Calculated properties

Task: estimate the DFT-PBEsol result for Ga substituting for In (5-fold site) in CaAg2In2 (space group Fmmm) (1 in 12).
Answer: lattice parameter a 6.125 Å, unit-cell parameter b 6.098 Å, cell length c 24.59 Å, mean dopant-site bond length (CN = 5) 2.606 Å and relative change in mean atomic volume -1.145 %

Task: estimate the DFT (r2SCAN) result for Ti3Ni4Si4 (space group Immm).
Answer: lattice parameter a 3.707 Å, unit-cell parameter b 6.270 Å, cell length c 12.12 Å, calculated density 5.788 g/cm³, mean nearest-neighbor separation 2.363 Å and mean Ti–neighbor distance (6 nearest neighbors) 2.670 Å

Task: estimate the DFT-PBEsol result for plutonium trihydride (space group P-3m1).
Answer: lattice parameter a 3.659 Å and cell length c 6.518 Å

Q: What does DFT (r2SCAN) give for substitutional oxygen on the boron site in Sc2CrIr5B2 (space group P4/mbm) (1 in 8)?
A: The lattice parameter a is 9.285 Å, the cell length c is 3.142 Å, the mean dopant-site bond length (CN = 6) is 2.275 Å and the relative change in mean atomic volume is 1.071 %.

Task: estimate the DFT-PBEsol result for Cu2PbTe3 (space group Cm).
Answer: lattice parameter a 7.479 Å, unit-cell parameter b 13.17 Å, cell length c 4.310 Å, calculated density 6.862 g/cm³, mean nearest-neighbor separation 2.603 Å and mean Cu–neighbor distance (4 nearest neighbors) 2.537 Å

Q: What does DFT (r2SCAN) give for Sc5Ir6Sn (space group C2/m)?
A: The lattice parameter a is 8.040 Å, the unit-cell parameter b is 13.37 Å and the cell length c is 4.450 Å.

Task: estimate the DFT (r2SCAN) result for Cs substituting for Ba in Ba2HfMoO6 (space group Fm-3m) (1 in 8).
Answer: lattice parameter a 8.241 Å, mean dopant-site bond length (CN = 12) 2.996 Å and relative change in mean atomic volume -0.111 %

Q: What does DFT (r2SCAN) give for substitutional gallium on the germanium site in Mg2Ir5B2Ge (space group P4/mbm) (1 in 4)?
A: The lattice parameter a is 9.399 Å, the cell length c is 2.925 Å, the mean dopant-site bond length (CN = 8) is 2.586 Å and the relative change in mean atomic volume is -0.018 %.

Task: estimate the DFT (r2SCAN) result for substitutional manganese on the rhodium site in YRhF6 (space group R-3) (1 in 4).
Answer: lattice parameter a 5.301 Å, cell length c 14.54 Å, mean dopant-site bond length (CN = 6) 1.928 Å and relative change in mean atomic volume 0.411 %

Task: estimate the DFT (r2SCAN) result for substitutional iridium on the platinum site in Ca2PtSi (space group R3m) (1 in 7).
Answer: lattice parameter a 4.159 Å, cell length c 22.87 Å, mean dopant-site bond length (CN = 3) 2.356 Å and relative change in mean atomic volume -0.535 %

Q: What does DFT (r2SCAN) give for substitutional scandium on the calcium site in Ca2Pt3CuGa4 (space group P-4m2) (1 in 8)?
A: The lattice parameter a is 4.148 Å, the cell length c is 10.62 Å, the mean dopant-site bond length (CN = 16) is 3.246 Å and the relative change in mean atomic volume is -1.510 %.

Q: What does DFT (r2SCAN) give for NbVC (space group C2/m)?
A: The lattice parameter a is 10.78 Å, the unit-cell parameter b is 3.018 Å and the cell length c is 5.225 Å.

Task: estimate the hybrid DFT (HSE06) result for P substituting for Sb in a sheet of SbBO3 (1 in 6).
Answer: lattice parameter a 4.930 Å, unit-cell parameter b 4.777 Å, height difference Δz between the highest and lowest atoms 3.828 Å, mean dopant-site bond length (CN = 3) 1.642 Å and change in the in-plane area per atom 2.607 %

Task: estimate the DFT (r2SCAN) result for substitutional zirconium on the palladium site (site 3 of 3) in vysotskite (palladium sulfide) (space group P4_2/m) (1 in 16).
Answer: lattice parameter a 6.511 Å, cell length c 6.667 Å, mean dopant-site bond length (CN = 4) 2.547 Å and relative change in mean atomic volume 1.621 %

Q: What does DFT (r2SCAN) give for substitutional zinc on the platinum site in Hf6PtBi (space group Pm-3) (1 in 4)?
A: The lattice parameter a is 5.510 Å, the mean dopant-site bond length (CN = 12) is 3.106 Å and the relative change in mean atomic volume is 0.455 %.

Q: What does r2SCAN+D3(BJ) give for ordered Hf0.6Ti0.4Se2 (space group P-3m1)?
A: The lattice parameter a is 3.677 Å and the cell length c is 30.62 Å.

Task: estimate the hybrid DFT (HSE06) result for Ge substituting for O (next to 3 Nb) in B-Nb2O5 (space group C2/c) (1 in 20).
Answer: lattice parameter a 12.84 Å, unit-cell parameter b 5.079 Å, cell length c 5.646 Å, mean dopant-site bond length (CN = 3) 2.297 Å and relative change in mean atomic volume 6.144 %

Task: estimate the DFT (r2SCAN) result for substitutional vanadium on the tantalum site in Ta2MoMn (space group P4/mmm) (1 in 16).
Answer: lattice parameter a 3.127 Å, cell length c 6.264 Å, mean dopant-site bond length (CN = 14) 2.865 Å and relative change in mean atomic volume -0.877 %

Q: What does DFT-PBEsol give for Co substituting for V in corundum V2O3 (space group R-3c) (1 in 16)?
A: The lattice parameter a is 4.782 Å, the cell length c is 14.15 Å, the mean dopant-site bond length (CN = 6) is 2.022 Å and the relative change in mean atomic volume is -0.283 %.

Q: What does hybrid DFT (HSE06) give for bismuth oxyselenide (space group I4/mmm)?
A: The lattice parameter a is 3.876 Å and the cell length c is 12.24 Å.
Experiment gives Bi2O2Se (I4/mmm) a = 3.89 Å (body-centred tetragonal layered, X-ray diffraction).

Task: estimate the DFT (r2SCAN) result for substitutional cadmium on the hafnium site in HfCoSi (space group Pnma) (1 in 8).
Answer: lattice parameter a 6.355 Å, unit-cell parameter b 3.849 Å, cell length c 6.978 Å, mean dopant-site bond length (CN = 16) 2.971 Å and relative change in mean atomic volume 0.053 %

Task: estimate the DFT (r2SCAN) result for substitutional arsenic on the tellurium site (site 4 of 6) in BeHg2Te3 (space group P3m1) (1 in 24).
Answer: lattice parameter a 4.404 Å, cell length c 21.97 Å, ⟨d_NN⟩ at the dopant site 2.208 Å and relative change in mean atomic volume -1.199 %

Q: What does DFT-PBEsol give for Y2Mo2O7 (space group I4_1/amd)?
A: The lattice parameter a is 7.217 Å and the cell length c is 10.21 Å.

Q: What does hybrid DFT (HSE06) give for substitutional palladium on the vanadium site in indium vanadate-III (1 in 6)?
A: The lattice parameter a is 5.830 Å, the unit-cell parameter b is 8.401 Å, the cell length c is 6.700 Å, the mean dopant-site bond length (CN = 4) is 1.844 Å and the relative change in mean atomic volume is 0.389 %.

Q: What does DFT (r2SCAN) give for ordered Sn0.25Si0.25Ge0.5 (space group P1)?
A: The lattice parameter a is 4.116 Å, the unit-cell parameter b is 7.153 Å and the cell length c is 13.65 Å.

Task: estimate the DFT (r2SCAN) result for TiTa2NbC4 (space group R3m).
Answer: lattice parameter a 3.142 Å and cell length c 30.74 Å

Q: What does DFT (r2SCAN) give for Ru2O5 (space group C2/c)?
A: The lattice parameter a is 12.19 Å, the unit-cell parameter b is 4.675 Å and the cell length c is 5.262 Å.

Task: estimate the DFT (r2SCAN) result for SrCa2TeO6 (space group R-3).
Answer: lattice parameter a 5.923 Å and cell length c 14.11 Å

Q: What does DFT (r2SCAN) give for substitutional gold on the zinc site (site 2 of 3) in CaSc2Zn9 (space group C2/m) (1 in 27)?
A: The lattice parameter a is 9.151 Å, the unit-cell parameter b is 5.282 Å, the cell length c is 8.924 Å, the mean dopant-site bond length (CN = 6) is 2.666 Å and the relative change in mean atomic volume is 0.776 %.

Q: What does DFT (r2SCAN) give for substitutional iron on the iridium site in iridium diphosphide (space group P2_1/c) (1 in 12)?
A: The lattice parameter a is 5.742 Å, the unit-cell parameter b is 5.789 Å, the cell length c is 5.845 Å, the mean dopant-site bond length (CN = 6) is 2.275 Å and the relative change in mean atomic volume is -1.163 %.

Q: What does DFT (r2SCAN) give for substitutional zinc on the indium site (site 3 of 5) in ordered In0.625Ga0.375N (space group Pm) (1 in 10)?
A: The lattice parameter a is 5.897 Å, the unit-cell parameter b is 3.368 Å, the cell length c is 11.04 Å, the mean dopant-site bond length (CN = 4) is 2.066 Å and the relative change in mean atomic volume is -1.484 %.

Q: What does DFT (r2SCAN) give for Pt4Ag5 (space group I4/mmm)?
A: The lattice parameter a is 8.580 Å, the cell length c is 3.980 Å, the calculated density is 14.96 g/cm³, the mean nearest-neighbor separation is 2.786 Å and the shortest nearest-neighbor distance is 2.730 Å.